DFT results

Ni2AgCu3Al2 (space group R3m); LAK; computed energy gap: 0.00 eV
Ru7Rh2Ni (space group P3m1), -4.5% (0001) biaxial strain; HISS; computed energy gap: 0.00 eV
CaHfNb2O8 (space group I-4m2); HSE06; computed energy gap: 5.02 eV
La8Al2Sb2SeS3 (space group C2/m); HSE06; computed energy gap: 0.00 eV
Ru3Pd3Al5Sn (space group Cmm2); AM05; computed energy gap: 0.00 eV
1T-titanium disulphide; sX-LDA; computed energy gap: 0.42 eV; vs observed: band gap = 0.3 eV (give or take 0.1, an indirect gap, at an unstated temperature, by angle-resolved photoemission, on a nearly stoichiometric sample)
KLaI4 (space group P4/mmm); RS-DDH; computed energy gap: 3.47 eV
Li4OBr2 (space group I4/mmm), +2% biaxial strain in the (110) plane, other dimensions held; HSE06; computed energy gap: 5.84 eV
La3In2Ga (space group P-3m1), +1.6% (11-20) biaxial strain; HISS+SOC; computed energy gap: 0.00 eV
Bi2SbAsS6Se2 (space group P1), keeping the In2SbAsS6Se2 lattice; HSE06; computed energy gap: 2.35 eV
TaV7 (space group I4/mmm); HSE06; computed energy gap: 0.00 eV
PbGeAs2 (space group I-42d), keeping the CdGeAs2 lattice; HSE06; computed energy gap: 0.00 eV
Hf2NbS3Te3 (space group P3m1), -3% (0001) biaxial strain; EV93; computed energy gap: 0.00 eV
K2NiF4-type calcium orthosilicate; LDA; computed energy gap: 4.23 eV
Ti2CoAl3 (space group P63/mmc); PBEsol+DMFT; computed energy gap: 0.00 eV
C7H6N2 (space group P2_1); GLLB-SC; computed energy gap: 4.97 eV